Calculated properties

DFT-r2SCAN gives ZrMnGe [Pnma, no. 62] a volume of 17 Å³ per atom.

r²SCAN+rVV10 predicts that a CeMgGa3(1 1 4) slab [I-4m2, no. 119] has a surface energy of 1.1 J/m².

DFT-r2SCAN predicts that Ta2Sn [I4/mmm, no. 139] has a shear modulus of 92 GPa and a Young's modulus of 235 GPa.

DFT-r2SCAN gives Ag24Mg7InF48 [P-1, no. 2] a volume of 13 Å³ per atom.

DFT-r2SCAN gives Rb2ZnAlF7 [Imma] a density of 4.13 g/cm³, an energy above competing phases of 37 meV/atom and a cohesive energy of 4.38 eV/atom.

DFT-r2SCAN predicts that Ba2BiSbO6 [R-3, no. 148] has a static permittivity of 31.

r²SCAN+rVV10 predicts that UIrSn [P-62m, no. 189] has a density of 14.35 g/cm³, an energy above competing phases of -114 meV/atom, a cohesive energy of 6.33 eV/atom and a states at Fermi level of 0.78 per eV per atom.

DFT-r2SCAN gives Tm3Al4 [Cmcm, no. 63] a shear modulus of 33 GPa and a Young's modulus of 86 GPa.

G0W0 with spin-orbit coupling predicts that Li2CdGeS4 [Pmn21] has a calculated band gap of 4.1 eV. Measurements on Li2CdGeS4 (Pmn21) find a band gap of 3.1 eV (powder, diffuse reflectance).

DFT-r2SCAN predicts that the (10-13) surface of YCu2P2 [P-3m1] has a surface energy of 0.9 J/m².

DFT-r2SCAN predicts that Y4Pt3 [I-43d] has a bulk modulus of 88 GPa.

r²SCAN+rVV10 predicts that a PbZrO4(1 1 -1) slab [P2/c, no. 13] has a surface energy of 1.3 J/m².